[B3LYP+SOC] BeGaAlSe4 (I-4), (001)-plane biaxial strain: -0.8%: lowest q = 0 optical phonon frequency ν_opt (minus sign if imaginary) = 98.53 1/cm
[PET-OMat-S (machine-learned potential)] SrCa2As2 (P-3m1): cell volume per atom = 31.1 A^3/atom
[PBEsol] Cs4SnPb3Sb4 (P3m1): E_form = -0.33 eV atom⁻¹
[HSE06] LiInGeF6 (P312): cell volume per atom = 15.7 A^3/atom
[PBEsol] IrAsS (Pca21): VRH shear modulus G = 118.8 GPa, isotropic Young's modulus in the Voigt–Reuss–Hill (VRH) scheme = 295.2 GPa, VRH Poisson's ratio = 0.242, longitudinal acoustic velocity (polycrystalline average) = 5.817 km/s, transverse acoustic velocity v_T in polycrystalline form = 3.393 km/s
[TM] V3Fe (Pm-3n), (001)-plane biaxial strain: -2.25%: DOS within ~0.2 eV of E_F = 0.789 states/eV per atom, energy relative to the unstrained structure = 18.68 meV atom⁻¹, direction-averaged in-plane stress σ_ip (positive for tension) = -11.72 GPa
[r2SCAN] Sr2LaNbO6 (Fm-3m): cell volume per atom = 15.9 A^3/atom
[AM05] NbAl (Pnma) (remark: doubtful: it includes the strain energy of another functional's geometry): E_form = -0.25 eV atom⁻¹
[MACE-MPA-0 (machine-learned potential)] Mn3Al2Sn (P-3m1): cell volume per atom = 14.6 A^3/atom
[PBEsol] ordered BaSe0.75Te0.25 (I4/mmm), +1% strain applied along the [110] axis: cell volume per atom = 37.0 A^3/atom
[r2SCAN+D3(BJ)] Hf2ZrTaSe2Te6 (P1): E_form = -0.96 eV atom⁻¹
[PBEsol] CsNa2Sb (Fm-3m): E_form = -0.39 eV atom⁻¹
[r2SCAN+D3(BJ)] GaAl3B2Sb6 (P3m1): calculated band-gap energy = 0.00 eV
[HSE12s+SOC] RhPt4Al5 (P4/m): calculated band-gap energy = 0.00 eV
[HSE06] InGa3P3As (R3m): calculated minimum direct band gap = 1.134 eV
[PBEsol] Au2ZnSnSTe3 (Cm): lowest q = 0 optical phonon frequency ν_opt (minus sign if imaginary) = 17.40 1/cm
[HSE06] Sc3In2Al2N7 (R-3m), (0001)-plane biaxial strain: +1%: lowest q = 0 optical phonon frequency ν_opt (minus sign if imaginary) = 75.74 1/cm
[PBEsol] CoRh2Zn (P4/mmm): VRH Poisson's ratio = 0.360, longitudinal acoustic velocity (polycrystalline average) = 5.257 km/s, transverse acoustic velocity v_T in polycrystalline form = 2.456 km/s, θ_D from the mean sound velocity = 351.9 K
[PET-MAD-S 1.6+D3(BJ) (machine-learned potential)] NaLi2Zr3Rh3Sn3 (Imm2), at 3 GPa: cell volume per atom = 16.6 A^3/atom
[HSE06] Al4N3As (P3m1), under 3 GPa (remark: without LO-TO splitting): highest Γ-point phonon frequency = 845 1/cm
[r2SCAN] HfZr2GeO8 (Cmm2): cell volume per atom = 11.9 A^3/atom
[MACE-MPA-0+D3(BJ) (machine-learned potential)] Al4S4BrClI2 (P1): lowest q = 0 optical phonon frequency ν_opt (minus sign if imaginary) = 26.65 1/cm
[HSE06+D3(BJ)] 3R-Ta2CS2 (R-3m): DOS within ~0.2 eV of E_F = 0.233 states/eV per atom
[EAM (force field)] Ta2CuAgAl2 (C2/m) (remark: doubtful: it relaxed to a cell whose proportions differ from the given one's by over 8%): highest zone-center phonon frequency of the computed cell = 428.0 1/cm, mixing energy relative to TaCuAl and TaAgAl in the Imma structure = 15.38 meV atom⁻¹
[r2SCAN+rVV10] Sr3Ca3SiS8 (R-3m): cell volume per atom = 25.3 A^3/atom
[LDA] MgHgGe2As3P (P1) (remark: doubtful: it includes the strain energy of another functional's geometry): E_form = -0.12 eV atom⁻¹
[LDA] CsCl-type CoSi, +1% strain applied along the [001] axis (remark: without LO-TO splitting): highest Γ-point phonon frequency = 288 1/cm; vs observed: unstrained CoSi (P213): highest zone-centre phonon = 420 cm⁻¹ (single crystal, infrared reflectivity)
[r2SCAN] SrNiSeO6 (P312), using the SrNiTeO6 cell parameters: total (electronic + ionic) dielectric constant = 11.9
[LDA] Sr3PbS4 (Pm-3m): VRH shear modulus G = 35.28 GPa, isotropic Young's modulus in the Voigt–Reuss–Hill (VRH) scheme = 88.65 GPa, mixing energy relative to PbS and SrS in the Fm-3m structure = -12.21 meV atom⁻¹, VRH Poisson's ratio = 0.256, longitudinal acoustic velocity (polycrystalline average) = 4.733 km/s, transverse acoustic velocity v_T in polycrystalline form = 2.709 km/s
[vdW-DF2] ZrSe2I2 (C2/m): harmonic average of the effective mass of holes over crystal directions = 1.771 mₑ
[r2SCAN] WRuN (C2/m): theoretical density = 14.40 g/cm^3, average nearest-neighbor distance ⟨d_NN⟩ = 2.137 Å, a-axis length = 10.02 Å, b-axis lattice constant = 2.839 Å, unit-cell edge length c = 4.906 Å, conventional-cell β = 98.74 deg
[HSE06] ScPt2Pb (Fm-3m), using the ScCo2Pb cell parameters (remark: without LO-TO splitting): highest Γ-point phonon frequency = 222 1/cm